Within GGA-PBEsol, a (100) slab of Zr3Ti2N5 [C2/m, no. 12] (10.6 Å film) (remark: doubtful: it includes the strain energy of another functional's geometry) is found to have a surface energy of 1.99 J/m2. The (10-10) surface of Nb2AlC MAX phase [P63/mmc] (5.4 Å film) was studied in GGA-PBEsol, where its theoretical band gap equals 0.00 eV. Experimentally, bulk Nb2AlC (P63/mmc) has a band gap of 0 eV (a metal, no gap). Within GGA-PBEsol, a (010) slab of Ag2GeS3 [Cmc21, no. 36] (6.9 Å film) is found to have an ionization energy of 5.71 eV. The (010) surface of wolframite-type ScTaO4 [P2/c] (11.3 Å film) was studied in GGA-PBEsol, where its surface energy equals 0.94 J/m2. Within PW91, a (010) film of TaNb (about 14 Å thick ({110} on the underlying cubic axes), with Ti for the outermost Nb) is found to have a work function of 4.55 eV. Within PBE+D3(BJ), a sheet of NbSTe [R3m] (3 layers) is found to have a mean distance to the nearest neighbour of 2.577 Å, a height between the outermost atoms of 16.21 Å and a mean spacing of the layers of 6.403 Å. Within GGA-PBE, a neutral tin-on-silicon antisite defect (Sn(Si)) (site 4 of 5) in SnSi5C6 [P3m1, no. 156] (48-atom cell) is found to have a mean outward shift of the defect site's first shell of neighbours of 0.177 Å and a largest shift of a host atom of 0.212 Å. Within PET-OMAD-S (machine-learned potential), AlSb [F-43m] is found to have a volume of 29.2 Å³/atom. Experimentally, it has a volume of 28.86 Å³/atom (diffraction). A neutral tungsten-on-molybdenum antisite defect (W(Mo)) (site 2 of 2) in NbWMo2S8 [Pmm2, no. 25] (24-atom cell) was studied in rev-vdW-DF2, where its mean outward shift of the defect site's first shell of neighbours equals 0.000 Å and its largest shift of a host atom equals 0.006 Å. Within GGA-PBE, a neutral vacancy on the germanium sublattice (V(Ge)) in rutile germanium dioxide (24-atom cell) (remark: doubtful: the moment doesn't fit the electron count, so bands are partly filled on this k-mesh) is found to have a net spin moment of the cell of 3.723 μB and a largest spin moment on one atom of 0.361 μB. The (110) surface of Li2O [Fm-3m] (8.2 Å film) was studied in PW91, where its theoretical smallest direct gap equals 3.353 eV. Within LDA, neutral fluorine at an interstitial site (F(i)) in PbGe7 [P3m1, no. 156] (32-atom cell, Ge-rich) (remark: doubtful: it includes the strain energy of another functional's geometry) is found to have a defect formation energy of -2.59 eV. Within optB88-vdW, a (110) slab of indium antimonide-I (13.8 Å film) is found to have a theoretical band gap of 0.46 eV. Measurements on bulk InSb (cubic, F-43m) find a band gap of 0.18 eV (300 K). Within GGA-PBEsol, a neutral vacancy on the nitrogen sublattice (V(N)) (next to 4 Al) in ScAl2N3 [P63mc, no. 186] (48-atom cell) (remark: doubtful) is found to have a net spin moment of the cell of 0.188 μB and a largest spin moment on one atom of 0.010 μB. Within GGA-PBEsol, a (11-20) slab of InAlCO [P3m1, no. 156] (6.8 Å film) (remark: doubtful) is found to have a work function of 4.68 eV. The (100) surface of KAgTe [P4/nmm] (9.4 Å film) was studied in GGA-PBEsol, where its ionization energy equals 3.54 eV. NiAgAl2 [R-3m, no. 166] was studied in WC, where its elastic constant C13 equals 72.56 GPa, its elastic constant C33 equals 268.9 GPa, its elastic constant C44 equals 39.84 GPa, its Poisson's ratio (Hill average) equals 0.333, its longitudinal speed of sound in a polycrystal equals 5.495 km/s and its transverse speed of sound in a polycrystal equals 2.751 km/s. Within GGA-PBE, a freestanding sheet of NbBiCl [P3m1, no. 156] (3 layers) (remark: doubtful: the differences between the cells may be largely numerical noise or rounding) is found to have a density of states within about 0.2 eV of the Fermi level of 0.552 states/eV per atom. Within EAM (force field), a (10-10) slab of WMo2 [P-3m1, no. 164] (7.6 Å film) is found to have a surface energy of 2.56 J/m2. Within r²SCAN, a neutral selenium-on-sulfur antisite defect (Se(S)) (site 2 of 2) in Zn6S2Se3Te [P3m1, no. 156] (36-atom cell) is found to have a mean outward shift of the defect site's first shell of neighbours of 0.085 Å and a largest shift of a host atom of 0.102 Å. AuInTe2 [P3m1, no. 156] was studied in LDA, where its density of states within about 0.2 eV of the Fermi level equals 0.245 states/eV per atom. Ti9WGe6 [Amm2] was studied in GGA-PBE, where its lattice constant a equals 5.181 Å, its lattice constant b equals 12.92 Å and its lattice constant c equals 7.676 Å. Neutral copper at an interstitial site (Cu(i)) in TiSnS2Se2 [P3m1, no. 156] (24-atom cell) was studied in LDA (remark: doubtful), where its net spin moment of the cell equals 0.335 μB and its largest spin moment on one atom equals 0.081 μB. Within LDA, zinc-blende SiGe is found to have a bulk modulus of 86 GPa. Indium incorporated on the silicon sublattice (In(Si)) (10-fold site) in CoNiSi4 [R-3m, no. 166] (1 in 16) was studied in LDA, where its lattice constant a equals 3.794 Å, its lattice constant c equals 18.58 Å, its mean distance from the doped site to its 10 nearest neighbours equals 2.596 Å and its change in volume per atom equals 3.305 %. W2MoCrN4 [Cm, no. 8] was studied in r²SCAN, where its density of states within about 0.4 eV of the Fermi level equals 0.449 states/eV per atom, its spin polarisation near the Fermi level equals 21.84 % and its largest spin moment on one atom equals 2.144 μB. Within PBE+D3(BJ), a freestanding sheet of BiSbSeTe2 [C2/m, no. 12] (2 layers) is found to have an ionization energy of 4.92 eV. Within r²SCAN, HfTiSe4 [P21/m] is found to have a shortest distance between two atoms of 2.562 Å. Within r²SCAN, K2PtC2 [P-3m1, no. 164] is found to have a theoretical widest gap near the Fermi level of 1.032 eV and a theoretical gap between filled and empty levels of 1.032 eV. Within r²SCAN, VCoNiSi6 [I4mm] is found to have a density of states within about 0.2 eV of the Fermi level of 0.295 states/eV per atom. A neutral aluminum-on-scandium antisite defect (Al(Sc)) in C15 ScAl2 (24-atom cell) was studied in LDA, where its density of states within about 0.4 eV of the Fermi level equals 0.528 states/eV per atom. Within r²SCAN, Ba3HfTi2O9 [P-3m1, no. 164] (remark: doubtful: it includes the strain energy of another functional's geometry) is found to have an energy of formation of -3.54 eV/atom.